Computed values

[r2SCAN+D4] lithium gallium diselenide (space group P-4m2), Cd-for-Li substitution, 1-in-8 replacement (remark: doubtful: it includes the strain energy of another functional's geometry): substitution energy = 2.42 eV
[PBE+D3] rutile germanium(IV) oxide (space group P4₂/mnm) (remark: doubtful: it includes the strain energy of another functional's geometry): formation energy per atom = -1.70 eV/atom; vs experiment: formation enthalpy -580.2 kJ/mol, or -2.0045 eV/atom (crII, 298.15 K)
[PBE] α-copper indium selenide (110), 8.2 Å thick film: conduction band minimum below the vacuum level = 4.31 eV; vs experiment: CuInSe2 (chalcopyrite, I-42d): electron affinity 4.58 eV (300 K)
[PBEsol] CsSbO₂ (001) (space group C2/c), 7.1 Å thick film: VBM depth below vacuum = 4.37 eV
[PBE0@PBE] defect chalcopyrite cadmium selenogallate, neutral Ga-site vacancy (site 1 of 2), 35-site supercell: theoretical largest Eg near the Fermi energy = 1.786 eV, theoretical energy separation between the highest filled and lowest empty states = 1.786 eV, maximum spin magnetic moment on a single atom = 0.200 μ_B; vs experiment: undoped CdGa2Se4 (I-4): band gap 2.43 eV
[PBE] CoPtOSe (11-20) (space group R3m), 6.3 Å thick film (remark: doubtful: the gap is so narrow that the bands may be crossed or inverted): theoretical Eg^dir = 0.143 eV
[r²SCAN] SiSe2 (space group I-42d), (110) surface, 10.6 Å film: VBM depth below vacuum = 6.46 eV
[PBEsol] InNa₃ (100) (space group I4/mmm), 9.7 Å thick film: specific surface energy = 0.33 J m-2
[r²SCAN] Nb2W2S5Se3 (space group P3m1), As substituting for S (site 1 of 5), 1 in 15 (remark: doubtful: it includes the strain energy of another functional's geometry): substitution energy = 2.23 eV
[PBEsol] Ge3C (space group P3m1) (remark: doubtful): average DOS within approximately ±0.4 eV of the Fermi level = 0.180 states/eV per atom
[PBEsol+D3(BJ)] GaLi₂ (010) (space group Cmcm), 9.4 Å thick film: theoretical energy band gap = 0.00 eV
[revPBE] LiPd₃ (space group Pm-3m), In-for-Li substitution, 1-in-8 replacement (remark: doubtful: it includes the strain energy of another functional's geometry): substitution energy = -0.42 eV